Computed values

| Formula | Space group | Case | Functional | Remark | Result | expt. |
|---|---|---|---|---|---|---|
| PdZrSrTe3 | P21/m, #11 | - | DFT (r2SCAN) | - | cell parameter a 8.152 Å; cell length b 4.179 Å; c-axis lattice parameter 10.47 Å | - |
| InNi8Sc3 | R3m, #160 | - | DFT (r2SCAN) | - | cell parameter a 4.837 Å; c-axis lattice parameter 23.75 Å | - |
| Ag5Y2Mg | I4/mmm, #139 | zirconium incorporated on the yttrium sublattice (ZrY), 1/8 substitution | DFT-PBEsol | - | cell parameter a 4.887 Å; c-axis lattice parameter 13.32 Å; average distance from the dopant site to its 14 nearest neighbors 3.169 Å; relative variation of the volume per atom -1.180 % | - |
| orthorhombic ZnCu2SiSe4 | - | - | hybrid DFT (HSE06) | - | cell parameter a 7.776 Å; cell length b 6.832 Å; c-axis lattice parameter 6.483 Å | a = 7.83, b = 6.737, c = 6.449 Å (295 K, X-ray powder diffraction, on the paper's own axes) |
| Nb2TiZnO8 | P2, #3 | aluminum incorporated on the zinc sublattice (AlZn), 1/4 substitution | DFT (r2SCAN) | - | cell parameter a 4.683 Å; cell length b 5.648 Å; c-axis lattice parameter 4.951 Å; average distance from the dopant site to its 4 nearest neighbors 1.915 Å; relative variation of the volume per atom -1.165 % | - |
| Al2In2P3As | P3m1, #156 | silicon incorporated on the aluminum sublattice (SiAl) (next to 1 As and 3 P), 1/8 substitution | DFT (r2SCAN) | - | cell parameter a 4.057 Å; c-axis lattice parameter 13.25 Å; average distance from the dopant site to its 4 nearest neighbors 2.408 Å; relative variation of the volume per atom -0.287 % | - |
| Mg3Y3AgCuZn | P3 | Al substituting for Zn, 1 in 6 | DFT (r2SCAN) | - | cell parameter a 7.546 Å; c-axis lattice parameter 4.122 Å; average distance from the dopant site to its 9 nearest neighbors 3.040 Å; relative variation of the volume per atom 0.292 % | - |
| Au3Ni | P4/mmm, #123 | - | DFT-PBEsol | - | cell parameter a 2.883 Å; c-axis lattice parameter 7.373 Å; mass per unit volume 17.60 g/cc; ⟨d_NN⟩ 2.684 Å; shortest nearest-neighbor distance 2.618 Å | - |
| Al3Ga2RuSc3 | P-62m, #189 | - | DFT (r2SCAN) | - | cell parameter a 6.633 Å; c-axis lattice parameter 4.150 Å; mass per unit volume 4.792 g/cc; ⟨d_NN⟩ 2.660 Å; shortest nearest-neighbor distance 2.595 Å | - |
| RhIrBaP2 | I-4m2, #119 | - | DFT (r2SCAN) | - | cell parameter a 3.940 Å; c-axis lattice parameter 12.81 Å; mass per unit volume 8.258 g/cc; ⟨d_NN⟩ 2.558 Å; shortest nearest-neighbor distance 2.351 Å | - |
| Ga3In3As2Sb4 | Pmm2, #25 | germanium incorporated on the gallium sublattice (GeGa) (site 1 of 3), 1/6 substitution | DFT (r2SCAN) | - | cell parameter a 4.398 Å; cell length b 4.412 Å; c-axis lattice parameter 18.61 Å; average distance from the dopant site to its 4 nearest neighbors 2.709 Å; relative variation of the volume per atom 0.967 % | - |
| Sc2InAlN4 | Pmm2 | Sn substituting for Sc (site 2 of 4), 25% Sn | DFT (r2SCAN) | - | cell parameter a 3.145 Å; cell length b 4.464 Å; c-axis lattice parameter 12.93 Å; average distance from the dopant site to its 6 nearest neighbors 2.237 Å; relative variation of the volume per atom 2.631 % | - |
| NiFeB | Pnma, #62 | carbon incorporated on the boron sublattice (CB), 1/8 substitution | DFT (r2SCAN) | - | cell parameter a 5.547 Å; cell length b 3.081 Å; c-axis lattice parameter 6.305 Å; average distance from the dopant site to its 9 nearest neighbors 2.174 Å; relative variation of the volume per atom -0.595 % | - |
| Hf5Ga | Cmmm | Li substituting for Ga, 1 in 6 | DFT (r2SCAN) | - | cell parameter a 4.363 Å; cell length b 13.19 Å; c-axis lattice parameter 4.345 Å; average distance from the dopant site to its 12 nearest neighbors 3.102 Å; relative variation of the volume per atom 0.459 % | - |
| CaO | - | silver incorporated on the calcium sublattice (AgCa), 1/27 substitution | DFT (r2SCAN) | - | cell parameter a 4.790 Å; average distance from the dopant site to its 6 nearest neighbors 2.444 Å; relative variation of the volume per atom -0.303 % | - |
| Y3RhGe3 | P-1 | - | DFT (r2SCAN) | - | cell parameter a 4.263 Å; cell length b 5.780 Å; c-axis lattice parameter 13.15 Å | - |
| Co2AsTe2 | - | sheet | DFT (r2SCAN) | - | cell parameter a 3.618 Å; z_max − z_min of the atomic positions 5.282 Å | - |
| SnZn2SiAs4 | I-4, #82 | indium incorporated on the zinc sublattice (InZn) (site 1 of 2), 1/8 substitution | DFT (r2SCAN) | - | cell parameter a 5.785 Å; c-axis lattice parameter 11.46 Å; average distance from the dopant site to its 4 nearest neighbors 2.624 Å; relative variation of the volume per atom 2.631 % | - |
| GaInPAs | P-4m2, #115 | - | DFT (r2SCAN) | - | cell parameter a 4.079 Å; c-axis lattice parameter 11.63 Å | - |
| Na2SO3 | P-3, #147 | fluorine incorporated on the oxygen sublattice (FO), 1/18 substitution | hybrid DFT (HSE06) | - | cell parameter a 5.485 Å; c-axis lattice parameter 6.198 Å; d_avg (doped site to nearest atom) 2.129 Å; relative variation of the volume per atom 1.703 % | - |
| rock salt CrN | Fm-3m, #225 | ruthenium incorporated on the chromium sublattice (RuCr), 1/16 substitution | DFT (r2SCAN) | not the ground state | cell parameter a 4.187 Å; average distance from the dopant site to its 6 nearest neighbors 2.137 Å; relative variation of the volume per atom 0.349 % | - |
| CoFeCuGe2 | Pmma, #51 | lithium incorporated on the copper sublattice (LiCu), dopant: Li, 12.5% | DFT (r2SCAN) | - | cell parameter a 4.904 Å; cell length b 3.877 Å; c-axis lattice parameter 6.593 Å; average distance from the dopant site to its 12 nearest neighbors 2.587 Å; relative variation of the volume per atom -0.055 % | - |
| LiBC | P63/mmc, #194 | germanium incorporated on the boron sublattice (GeB), 1/18 substitution | DFT (r2SCAN) | - | cell parameter a 2.774 Å; c-axis lattice parameter 7.059 Å; average distance from the dopant site to its 3 nearest neighbors 1.806 Å; relative variation of the volume per atom 3.506 % | - |
| cubic TiSrO3 | Pm-3m, #221 | manganese incorporated on the titanium sublattice (MnTi), 1/8 substitution | DFT (r2SCAN) | - | cell parameter a 3.899 Å; average distance from the dopant site to its 6 nearest neighbors 1.915 Å; relative variation of the volume per atom -1.115 % | - |
| SnRh5YP2 | P4/mmm, #123 | gallium incorporated on the tin sublattice (GaSn), 1/4 substitution | DFT (r2SCAN) | - | cell parameter a 4.010 Å; c-axis lattice parameter 8.539 Å; average distance from the dopant site to its 12 nearest neighbors 2.802 Å; relative variation of the volume per atom -0.873 % | - |
| GaZn2Sc | P4/mmm, #123 | - | DFT (r2SCAN) | - | cell parameter a 4.003 Å; c-axis lattice parameter 4.102 Å | - |
| Ga2InBaGe | C2, #5 | tin incorporated on the germanium sublattice (SnGe), 1/5 substitution | DFT (r2SCAN) | - | cell parameter a 6.848 Å; cell length b 10.67 Å; c-axis lattice parameter 4.804 Å; average distance from the dopant site to its 5 nearest neighbors 2.877 Å; relative variation of the volume per atom 1.849 % | - |
| Ga3PdPt4La2 | C222, #21 | lead incorporated on the gallium sublattice (PbGa) (8-fold site), 1/9 substitution | DFT (r2SCAN) | - | cell parameter a 5.838 Å; cell length b 5.848 Å; c-axis lattice parameter 11.56 Å; average distance from the dopant site to its 8 nearest neighbors 2.947 Å; relative variation of the volume per atom 1.623 % | - |
| WCrN2 | Cm, #8 | - | DFT-PBEsol | - | cell parameter a 4.910 Å; cell length b 2.875 Å; c-axis lattice parameter 5.508 Å | - |
| alpha-V2Cu3O8 | P-1, #2 | iridium incorporated on the vanadium sublattice (Ir_V), 1/4 substitution | DFT (r2SCAN) | - | cell parameter a 5.160 Å; cell length b 5.389 Å; c-axis lattice parameter 6.604 Å; average distance from the dopant site to its 4 nearest neighbors 1.852 Å; relative variation of the volume per atom 1.513 % | - |
| Nb9Mo7 | Pm-3m | - | DFT (r2SCAN) | - | cell parameter a 6.455 Å | - |
| Sc3Ge2 | R-3, #148 | tantalum incorporated on the scandium sublattice (TaSc) (13-fold site), 1/18 substitution | DFT (r2SCAN) | - | cell parameter a 8.010 Å; c-axis lattice parameter 16.72 Å; average distance from the dopant site to its 13 nearest neighbors 3.041 Å; relative variation of the volume per atom -1.304 % | - |